Simulation summary

crystal; symmetry; system; functional; calculated band-gap energy [eV]; lab value
orthorhombic ordered In₀.₅Al₀.₅N; Pna2₁; (010)-oriented surface, 6.6 Å slab; HSEsol; 2.40; In0.5Al0.5N (alloy, wurtzite, P63mc): optical gap 2.56 eV (film, sputtered on sapphire, degenerate n-type 10^20-10^21 cm-3, Burstein-Moss shifted)
Zn3HgSe2Te2; Cm; -; r²SCANh; 1.46; -
HgSnBi2; -; (11-20) film, about 9 Å thick ({110} on the underlying cubic axes); HISS; 0.00; -
monoclinic Sn₃HfS₅Se₃; Pm; -; HSE06+D3; 1.07; -
rhombohedral BiGaTe₂; R3̄m; (101̄0)-oriented surface, 7.6 Å slab; HSE06; 0.71; -
rhombohedral ZnNiCaSr; R3m; (112̄0)-oriented surface, 8.3 Å slab; HSE06; 0.00; -
orthorhombic SnCd₂O₄; -; -; HSE06; 2.09; -
monoclinic Co₂RhIr₃Ru₄; C2; -; PBEsol+DMFT; 0.00; -
pyrochlore-type Sc₂Si₂O₇; -; -; r²SCAN0; 6.81; -
Zn₃Au₂Ni; -; (101)-cut slab, slab thickness of about 9 Å, surface indexed in the ordered cell; r²SCAN; 0.00; -
GaMg₄Ba₅; -; (110)-cut slab, approximately 9 Å thick, {110} in cubic notation, with tin replacing the outermost gallium; HSEsol; 0.00; -
Nb3Ge; Cmcm; -; HSE12s; 0.00; Nb3Ge (Pm-3n): band gap 0 eV (a metal, no gap)
tetragonal RuNb₅; P4/mmm; (110)-oriented surface, 9.1 Å slab; HSE06; 0.00; -
In₃MgBa; -; (100)-cut slab, thickness ~7 Å, Al replacing the outermost In atoms; LDA; 0.00; -
monoclinic Mo₈NbTa₂; C2/m; (001)-oriented surface, 13.7 Å slab; HSE12s; 0.00; -
tetragonal NiRu₄V₃; I4/mmm; (100)-oriented surface, 4.2 Å slab; BEEF-vdW; 0.00; -